Calculated properties

We ran PBE on Mg3Zn2O5 (C2/m) (-1.6% biaxial strain in the (001) plane) and found that its E_strained − E_unstrained is 5.023 meV per atom and its ⟨σ_∥⟩ (tension positive) is -5.047 GPa.

We ran r²SCAN on tetragonal NaAg2PS4 (P-42c) (remark: doubtful: it includes the strain energy of another functional's geometry) and found that its formation energy from the elements is -0.5 eV per atom.

We ran r2SCAN0 on CsLiNb2O6 (P4/mmm) and found that its computed E_g is 3.6 eV.

We ran PET-MAD-S 1.6 (machine-learned potential) on trigonal TiMoN2 (P3m1) and found that its bulk elastic modulus is 287 GPa.

When hexagonal NbVN2 (P-6) (-3% isotropic strain within the (0001) plane) is calculated with PBEsol, the volume is 9 Å³/atom.

We ran Stillinger-Weber (force field) on tetragonal Zn2SSe (P-4m2) and found that its elastic stiffness constant C44 is 32.54 GPa, its Poisson's ratio (Voigt–Reuss–Hill average) is 0.333, its speed of sound (longitudinal, polycrystalline) is 5.002 km s⁻¹, its aggregate shear-wave velocity V_S is 2.502 km s⁻¹ and its Debye temperature from elastic wave velocities is 301.2 K.

When Sc2In2AlBN6 (Cm) is calculated with HSE06, the computed E_g is 2.4 eV.

When trigonal PbZnSSe (P3m1) is calculated with PBE, the direction-averaged hole mass m_h (harmonic mean) is 0.485 mₑ.

We ran PBEsol on tetragonal WCo3PtNi3 (P-4m2) and found that its formation energy from the elements is 0.0 eV per atom.

When TiWNS (P-6m2) is calculated with LAK, the mean density of states in a window of roughly ±0.2 eV centred on E_F is 0.532 states/eV per atom.

We ran rev-vdW-DF2 on sudovikovite (PtSe2) and found that its volume is 21 Å³/atom. As measured, it has a volume of 20.18 Å³/atom (diffraction).

We ran PBEsol on Sb2O2Te (R3m) (remark: doubtful: it includes the strain energy of another functional's geometry) and found that its formation energy from the elements is -0.5 eV per atom.

We ran PBE on trigonal Sc2AlN3 (P-3m1) and found that its formation energy from the elements is -1.6 eV per atom.

We ran PBEsol on rhombohedral HfZr2Ti2N5 (R-3m) (under uniaxial strain of +1% in the [0001] direction) and found that its average lateral strain is -0.289 %.

We ran PBE+D3(BJ) on tetragonal Ca2PbSnF8 (P4mm) and found that its lattice parameter along the a axis is 4.350 angstrom, its unit-cell edge length c is 9.786 angstrom, its ρ is 5.004 g/cm3 and its ⟨d_NN⟩ is 2.267 angstrom.

We ran HSEsol on a sheet of PtTe2 and found that its CBM depth below vacuum is 4.1 eV.

We ran PBE on monoclinic Fe2CoNi (P2/m) (-0.8% isotropic strain within the (100) plane) and found that its mean density of states in a window of roughly ±0.2 eV centred on E_F is 0.947 states/eV per atom, its spin polarization near E_F is -67.07 %, its max. atomic spin moment m_s is 2.606 Bohr magnetons, its E_strained − E_unstrained is 2.107 meV per atom and its ⟨σ_∥⟩ (tension positive) is -3.400 GPa.

When B1 MgS (+2% isotropic strain within the (001) plane) is calculated with B3LYP, the computed minimum vertical band gap is 5.130 eV.

When orthorhombic MgSiAs2 (Pna21) is calculated with HSE06@PBE, the computed E_g is 2.0 eV. Measurements on MgSiAs2 (I-42d) find a band gap of 1.83 eV.

We ran PBEsol on WO3 (Pm-3m) and found that its formation energy from the elements is -2.2 eV per atom. Experimentally, it has a formation enthalpy of -843 kJ/mol (ReO3 type).

When orthorhombic CuZnAlSb2 (Pmmm) is calculated with PET-MAD-S 1.6 (machine-learned potential), the volume is 21 Å³/atom.

We ran GFN1-xTB (tight binding) on hexagonal W3NbS8 (P-6m2) and found that its elastic stiffness constant C33 is 85.68 GPa and its elastic stiffness constant C44 is 6.46 GPa.

When rhombohedral MnTi2HfO6 (R3) is calculated with PBEsol (remark: doubtful), the ρ is 6.410 g/cm3, the ⟨d_NN⟩ is 2.007 angstrom, the lattice parameter along the a axis is 5.203 angstrom, the unit-cell edge length c is 14.09 angstrom and the average Hf-site bond length (6 nearest neighbors) is 2.102 angstrom.

We ran PBEsol on rock-salt ScBi (Fm-3m) (+1% uniaxial strain along [111]) (remark: without LO-TO splitting) and found that its top zone-centre optical mode is 198 cm-1.